Calculated properties

We ran WC+U on KGdO₂ [R3̄m] and found that its maximum local spin moment is 6.901 μB.
We ran HSE06 on HfVO4 [P21/c] and found that its maximum local spin moment is 0.809 μB.
We ran r2SCAN on Cs₄Mn₃HgF₁₂ [R3̄m] and found that its maximum local spin moment is 4.590 μB.
We ran PBE+U on H₄MnO₂Cl₂ [C2/m] and found that its maximum local spin moment is 4.535 μB.
When LiMg₆MnO₈ [P4/mmm] is calculated with HSE06, the maximum local spin moment is 3.345 μB.
We ran PBEsol on CrN [I4/mmm] (+1% biaxial strain in the (001) plane, other dimensions held) and found that its maximum local spin moment is 2.197 μB, its energy relative to the unstrained structure is 3.082 meV per atom and its mean in-plane stress (negative in compression) is 6.521 GPa. Experimentally, unstrained CrN (phase not stated) has an ordered moment of 2.36 μB (for Cr, 4.2 K, low-temperature distorted phase, neutron diffraction).
When PbFe₂SnO₆ [R3] (uniaxially strained by -2.4% along [0001], zero transverse strain) is calculated with PBEsol, the maximum local spin moment is 3.640 μB, the energy relative to the unstrained structure is 4.416 meV per atom and the uniaxial normal stress (compression negative) is -4.586 GPa.
We ran PBE0 on trigonal FePO₄ (-1.5% (112̄0) biaxial strain) (remark: not the ground state) and found that its maximum local spin moment is 4.204 μB. In experiments on FePO4 (Pnma), the ordered moment is 4.15 μB (for Fe, at 2 K, by neutron diffraction, on a powder).
We ran PBE on HfTi₄MnNi₆ [P3̄m1] and found that its maximum local spin moment is 2.480 μB.
When SrCr₂BiO₆ [R3] is calculated with PBE+U, the maximum local spin moment is 2.810 μB.
We ran RPBE on Ba₂LaRuO₆ [P1̄] (at 5 gigapascals) and found that its maximum local spin moment is 1.929 μB. Experimentally, Ba2LaRuO6 (P-1) at ambient pressure has an ordered moment of 1.96 μB (powder, for Ru, neutron diffraction).
When Ba₃TaTi₂O₉ [P4/mmm] (uniaxially strained by -3% along [100]) is calculated with PBE, the maximum local spin moment is 0.172 μB, the energy relative to the unstrained structure is 10.75 meV per atom and the uniaxial normal stress (compression negative) is -8.628 GPa.